At the GGA-PBEsol level, BaZn2Sb2 in Pnma shows an elastic shear modulus of 22 GPa and an elastic modulus of 58 GPa.
At the r²SCAN level, YNi4In6 in P-6m2 shows a density of 8.34 g/cm³, a signed distance to the hull of all other phases (positive above) of 101 meV/atom, a cohesive energy of 3.61 eV per atom and a total DOS at the Fermi energy of 0.53 per eV per atom.
At the r2SCAN+U level, thortveitite-type manganese(II) pyrovanadate shows an average volume per atom of 12.7 Å³ per atom. As measured, it has a volume of 12.85 Å³/atom (diffraction).
According to r²SCAN, CsNdO2 in P6_3/mmc has a heat of formation of -2.77 eV per atom.
According to HSE, Cu2SiSe3 in Cc has a lattice thermal conductivity along the most conductive direction at 300 K from the Boltzmann transport equation with HSE06 of 2.30 W/(m K).
At the r²SCAN level, D024 HfPd3 shows a magnetization M of 0.00 Bohr magnetons per atom.
According to PBEsol, with the gap widened to HSE06's, HgBeSe2 in I-42d has a high-frequency dielectric constant with the band gap corrected to the HSE06 value of 7.5 and an ε_static (E_g widened to the HSE06 value) of 14.4.
According to Ziman's formula (on r2SCAN's electron-phonon coupling, with PBEsol's spin-orbit correction), Ta4SiB in P4/mcc has a phonon-limited TCR at 300 K (r2SCAN, including any SOC correction) of 0.375 % per K.
According to r²SCAN, a (02-21)-oriented Mo4Ru surface in R-3m has a surface energy σ of 2.99 J m⁻².
At the Meep, on r2SCAN+U with the gap of HSE06 level, NiTe2O5 in Pnma (gap: HSE06, wavelength: 278, period: 112, width: 34, height: 168) shows a wire-grid polarizer extinction ratio at 278 nm of 11.0 dB and an optical transmission through the wire-grid polarizer (WGP) at 278 nm of 67 %.
According to Boltzmann equation in r2SCAN, GdV2O4 in I4_1/amd (remark: without scattering by electrons or spins) has a r2SCAN Boltzmann-transport lattice thermal conductivity anisotropy (highest/lowest direction) at 300 K of 1.26, a 300 K lattice thermal conductivity (LTC) in the lowest-κ direction from r2SCAN Boltzmann transport calculations of 5.99 W/(m K) and an orientation-averaged phonon thermal conductivity at 300 K from r²SCAN Boltzmann transport calculations of 7.03 W/(m K).
According to HSE, Ca5Au2N4 in P4/ncc (carriers: electrons) has a minimum direct CB1–CB2 splitting near the conduction band bottom (HSE06, SOC neglected, up to 5 eV) of 0.00 eV.
At the r2SCAN+rVV10 level, CrB-type ZrAl in Cmcm shows an average volume per atom of 19.5 Å³ per atom.
According to r²SCAN, the (100) surface of WSb14O24 in P1 has a surface energy σ of 0.15 J m⁻².
At the r²SCAN level, perovskite-type PrRh3B shows a density of 9.98 g/cm³, a signed distance to the hull of all other phases (positive above) of -48 meV/atom and a total DOS at the Fermi energy of 0.55 per eV per atom.
According to r2SCAN+U with the gap of HSE06, with independent particles, PbNi(BO3)2 in R-3 has a film extinction coefficient at 248 nm of 0.58 and a n_film(248 nm) of 2.10.
At the r2SCAN with independent particles and HSE06's gap, at 589 nm level, Gd2Zr2O7 in Fd-3m (gap: HSE06, wavelength: 589, thickness: 500) shows a real part of the refractive index at 589 nm (provided the direct gap exceeds the photon energy) of 2.085 and an optical birefringence at λ = 589 nm (provided ħω is below the direct bandgap) of 0.000.
At the Boltzmann equation in the hybrid HSE06+D3 level, ScVCl6 in P-31c (remark: without scattering by spins) shows a κ_L anisotropy (max/min) at 300 K from the HSE06 phonon BTE of 3.89, a κ_L along the lowest-κ direction at 300 K (HSE06, BTE) of 0.92 W/(m K) and an orientation-averaged phonon thermal conductivity at 300 K calculated with the HSE06 hybrid functional of 2.7 W/(m K).
According to r²SCAN, strontium disilicide (SrSi2) in P-3m1 has an average volume per atom of 23.4 Å³ per atom. In experiments on SrSi2 (P4332), the volume is 23.04 Å³/atom (diffraction).
At the r2SCAN+rVV10 level, Ge8Se7S in P-1 shows a magnetization M of 0.00 Bohr magnetons per atom.
At the r²SCAN level, Ta4Fe4Si7 in I4/mmm shows a heat of formation of -0.47 eV per atom.
According to r2SCAN0, CsZnGaF6 in Imma has an ε_∞ of 2.12, a wavenumber of the lowest optical phonon at the Γ point of 40 cm^-1 and a highest phonon frequency at Γ with the non-analytical term correction of 621 cm^-1.
At the linear response in r2SCAN level, Ti3NbC in C2/m shows an electron-phonon mass enhancement parameter λ of 0.68.
According to r2SCAN+U, a (211)-oriented MgAlCrO4 surface in Imma (remark: may be polar) has a surface energy σ of 2.02 J m⁻².